Computed values

TiIrZn2 (F-43m) by vdW-DF -> theoretical VBM–CBM gap 0.00 eV
Ba2LaRuO6 (P-1), -0.5% biaxial strain in the (100) plane by DFT (r2SCAN) (remark: not the ground state; without LO-TO splitting) -> highest-frequency Γ mode without LO–TO splitting 744 cm⁻¹
RbY2TlSe4 (P-6m2) by DFT (PBEsol) -> effective mass of electrons 0.65 m0
V4MgC2Sb (P-6m2) by mBEEF (remark: doubtful: it includes the strain energy of another functional's geometry) -> formation energy -0.28 eV per atom
Sr2Mg2Ag2Si3Ge (C2) by HSE03 -> DOS within ~0.2 eV of EF 0.202 states/eV per atom
CsIrO2 (R-3m) by MGGAC -> effective mass of electrons 0.90 m0
CdZn5S3Se3 (P3m1) by mBJ -> mh* (harmonic average over directions) 0.572 m0
NiAs-type MgTe (P63/mmc) by DFT (PBEsol) (remark: doubtful: two programs disagree under PBEsol) -> extraordinary minus ordinary refractive index 0.031
CsScCdF6 (P312) by evGW0@r2SCAN -> theoretical smallest direct gap 9.473 eV
Cs4H3F (I4/mmm) by r2SCAN+SOC -> average volume per atom 30.7 Å³ per atom
NaLiSrSiO4 (I-4), under biaxial strain of -3% in the (001) plane by B1WC -> theoretical VBM–CBM gap 6.24 eV
PtNO2F6 (Cmmm) by HSE06+D3(BJ) (remark: doubtful: it relaxed to a cell whose proportions differ from the given one's by over 8%) -> highest spin moment of any atom 0.498 μ_B
HgZnS2 (Pmn2_1) by PET-OMAD-S (machine-learned potential) (remark: without LO-TO splitting) -> highest-frequency Γ mode without LO–TO splitting 318 cm⁻¹
Cd2HgBeS4 (R3m) by hybrid DFT (HSE06) -> theoretical smallest direct gap 1.907 eV, mh* (harmonic average over directions) 0.457 m0
LaRhGa (C2/m) by SevenNet-l3i5 (machine-learned potential) (remark: doubtful: it relaxed to a cell whose proportions differ from the given one's by over 8%; without LO-TO splitting) -> highest-frequency Γ mode without LO–TO splitting 181 cm⁻¹
wurtzite indium monoarsenide, -0.8% [0001] uniaxial strain by rev-vdW-DF2 -> average volume per atom 29.5 Å³ per atom [expt.: unstrained InAs (F-43m): volume 27.79 Å³/atom (diffraction)]
WN2 (Fd-3m), +1.2% biaxial strain in the (001) plane by DFT (PBEsol) -> theoretical VBM–CBM gap 0.64 eV
Ta3VW2C3 (P3m1) by rev-vdW-DF2 -> DOS within ~0.2 eV of EF 0.409 states/eV per atom
SrZrN2 (R-3m), under biaxial strain of +3.6% in the (0001) plane by DFT (r2SCAN) -> E_strained − E_unstrained 41.16 meV/atom, average in-plane stress (tensile positive) 11.98 GPa
manganese aluminum (MnAl) (Pm-3m), under biaxial strain of +1.6% in the (110) plane by PBEsol+DMFT -> largest persistent d-electron local moment in the paramagnet 2.612 μ_B, maximum short-time (τ = 0) d-shell moment 2.998 μ_B
cubic thorium(IV) oxide by hybrid DFT (HSE06) -> theoretical smallest direct gap 6.263 eV [expt.: band gap 6.0 eV (fluorite)]
Nb2Co2GaSb (I-42d) by DD-r2SCANH -> theoretical VBM–CBM gap 1.20 eV
Sr2ZnAl3 (Cm) by DFT (PBEsol) -> average volume per atom 23.8 Å³ per atom
SrAgAuAl3 (P6_3/mmc) by HSE12 -> bulk modulus K 79 GPa
Si3P4 (P31c) by DFT (r2SCAN) (remark: doubtful) -> static dielectric constant ε0 13.9
AgPS (Pnma) by DFT (r2SCAN) -> theoretical VBM–CBM gap 0.36 eV
Sr2FeO2F2 (I4/mmm), -2.4% [110] uniaxial strain by DFT (PBEsol) (remark: without LO-TO splitting) -> highest-frequency Γ mode without LO–TO splitting 530 cm⁻¹
Pb4CdS3Se2 (I4mm), (110)-plane biaxial strain: +2.25%, cell clamped out of plane by DFT (r2SCAN) -> frequency of the lowest Γ-point optical mode (negative values denote imaginary frequencies) -67.31 cm⁻¹
YScPdCu (Amm2) by DFT (r2SCAN) -> a 4.418 Å, cell parameter along the b axis 3.561 Å, lattice parameter c 10.21 Å, crystallographic density Dx 6.280 g cm⁻³, ⟨dNN⟩ 2.770 Å
ZrTi3Si4 (Cm), +2% [100] uniaxial strain by r2SCAN+D3(BJ) -> DOS within ~0.2 eV of EF 0.347 states/eV per atom, E_strained − E_unstrained 3.173 meV/atom, σ (uniaxial, tension positive) 3.364 GPa
In2Al4P5As (P3m1) by DFT (PBEsol) -> bulk modulus K 77 GPa
Sr2Ga2Si2PN5 (P1), on the lattice of Sr2Al2Si2PN5 by HLE17 -> theoretical smallest direct gap 2.985 eV